Simulation summary

Task: estimate the B3LYP result for a neutral Sn antisite on the Cd site in monoclinic SnCdAg2Se4 in Pm (supercell size: 32 atoms).
Answer: computed largest energy gap near the Fermi level 1.522 eV and computed HOMO-LUMO gap 1.522 eV

Q: What does DFT-r2SCAN give for monoclinic Pd2Y2Si in C2/m?
A: The a-axis lattice constant is 6.986 Å, the lattice parameter b is 8.506 Å, the c is 4.273 Å, the volumetric mass density is 6.920 g cm⁻³, the mean nearest-neighbour (NN) spacing is 2.705 Å and the average distance from Pd to its 10 nearest neighbors is 2.866 Å.

Task: estimate the DFT-r2SCAN result for Mn-site Pd (next to 6 Al and 6 Mn) in γ2-Al8Mn5 in R3m (substitution level 1/10).
Answer: a-axis lattice constant 12.93 Å, c 7.892 Å, average distance from the dopant site to its 12 nearest neighbors 2.757 Å and ΔV/V (per-atom volumes) 2.191 %

Task: estimate the MS-PBEl result for the (10-11) surface of hexagonal YSi2 (slab thickness = 13.1 Å) (remark: doubtful: it includes the strain energy of another functional's geometry).
Answer: E_surf 0.5 J m⁻²

Task: estimate the HISS result for the (100) surface of orthorhombic GaB2P3 in Imm2 (slab thickness = 6.7 Å).
Answer: conduction band minimum below the vacuum level 4.6 eV

Task: estimate the PET-OMat-S (machine-learned potential) result for trigonal Ni4CoFe in P3m1.
Answer: B0 178 GPa

Task: estimate the DFT-HSE06 result for tetragonal SnNiRhLaAs in P4/nmm.
Answer: computed band gap 0.0 eV

Q: What does r2SCAN+rVV10 give for F substituting for O in Ti3Cu3O in Fd-3m (1 in 4)?
A: The energy of substitution is 2.3 eV.

Q: What does HSE03 give for a neutral N monovacancy in monoclinic In3NAsSb in Cm (supercell size: 36 atoms)?
A: The average DOS within approximately ±0.4 eV of the Fermi level is 0.148 states/eV per atom.

Task: estimate the DFT-HSE06 result for the (100) surface of stannite CdAg2GeSe4 in I-42m (slab thickness = 11.7 Å).
Answer: computed band gap 1.5 eV

Q: What does optB88-vdW give for a neutral Mg-on-Zn antisite in MgRh2Zn in P4/mmm (32-atom cell, from the pure elements) (remark: doubtful: it includes the strain energy of another functional's geometry)?
A: The formation enthalpy is -0.2 eV.

Q: What does DFT-HSE06 give for a neutral O interstitial in ZnGeN2 in I-42d (32-atom cell)?
A: The computed largest energy gap near the Fermi level is 2.786 eV and the computed HOMO-LUMO gap is 2.786 eV.
In the lab, undoped ZnGeN2 (Pna21) shows a band gap of 3.2 eV (powder, diffuse reflectance at room temperature).

Task: estimate the DFT-HSE06 result for the (110) surface of tetragonal Au2Yb in I4/mmm (slab thickness = 10.3 Å).
Answer: computed band gap 0.0 eV

Q: What does DFT-HSE06 give for a neutral Nb vacancy in NbIrCo2 in P4/mmm (32-atom cell)?
A: The average DOS within approximately ±0.4 eV of the Fermi level is 0.400 states/eV per atom.

Task: estimate the DFT (LDA) result for trigonal PdCo in P3m1.
Answer: average DOS within approximately ±0.4 eV of the Fermi level 1.109 states/eV per atom, spin polarization near EF -50.76 % and maximum site-projected spin moment 1.890 μB
When PdCo (alloy, Fm-3m) is measured, the ordered moment is 2 μB (for Co, neutron diffuse scattering).

Task: estimate the MACE-MPA-0 (machine-learned potential) result for ZrNb2N in P4/nmm.
Answer: formation enthalpy -0.8 eV per atom

Task: estimate the DFT (LDA) result for hexagonal ZrO in P-62m.
Answer: average DOS within approximately ±0.2 eV of the Fermi level 0.058 states/eV per atom

Task: estimate the r2SCAN-L result for Al-site Sn (next to 6 Al and 6 Cu) in rhombohedral Al2Cu2Ni in R3m (substitution level 1/14) (remark: doubtful: it includes the strain energy of another functional's geometry).
Answer: energy of substitution 1.5 eV

Task: estimate the vdW-DF2 result for the (11-20) surface of trigonal Bi2ZnO6 in P-31m (slab thickness = 10.9 Å) (remark: doubtful: it includes the strain energy of another functional's geometry).
Answer: E_surf 0.8 J m⁻²

Task: estimate the r2SCAN+rVV10 result for the (11-20) surface of hexagonal InNiNb4C2 in P-6m2 (slab thickness = 6.2 Å).
Answer: E_vac − EF 3.6 eV

Q: What does DFT-HSE06 give for a neutral Al vacancy (3-fold site) in CoAl3 in P-3m1 (36-atom cell) (remark: doubtful: the run may have ended in a false, metastable or unconverged electronic or spin state)?
A: The average DOS within approximately ±0.4 eV of the Fermi level is 0.315 states/eV per atom, the spin polarization near EF is -11.49 %, the total spin moment per cell is 11.07 μB and the maximum site-projected spin moment is 1.743 μB.

Q: What does DFT-HSE06 give for the (100) surface of orthorhombic Cu2GeSeTe2 in Imm2 (slab thickness = 8.5 Å) (remark: doubtful: it includes the strain energy of another functional's geometry)?
A: The E_surf is 0.3 J m⁻².

Task: estimate the DFT-r2SCAN result for a neutral S vacancy (site 1 of 2) in Cd3STe2 in P3m1 (48-atom cell).
Answer: average displacement of first-nearest-neighbor atoms away from the defect site -0.138 Å and largest displacement magnitude among host-lattice atoms 0.921 Å

Q: What does MACE-MPA-0+D3(BJ) (machine-learned potential) give for monoclinic UB2O6 in C2/c?
A: The volume is 13 Å³/atom.
As measured, it has a volume of 12.85 Å³/atom (diffraction).